First-principles data

| Formula | Space group | experiment | Functional | Result |
|---|---|---|---|---|
| Cs2GeCl6 | Fm-3m | - | hybrid DFT (HSE06) | calculated direct band gap 3.30 eV |
| KLaI4 | P2/m | - | hybrid DFT (HSE06) | calculated direct band gap 3.59 eV; bandgap calculated with spin–orbit coupling (SOC) 3.30 eV |
| monoclinic double perovskite strontium yttrium niobate | - | band gap = 3.9 eV (powder, diffuse reflectance) | r²SCANh | calculated direct band gap 4.75 eV; bandgap calculated with spin–orbit coupling (SOC) 4.71 eV; mass per unit volume 5.37 g/cm^3; formation energy with respect to competing phases -34 meV atom⁻¹ |
| Sr12Al14O33 | I-4 | - | r²SCAN0 | calculated direct band gap 3.77 eV; mass per unit volume 3.53 g/cm^3; formation energy with respect to competing phases 17 meV atom⁻¹ |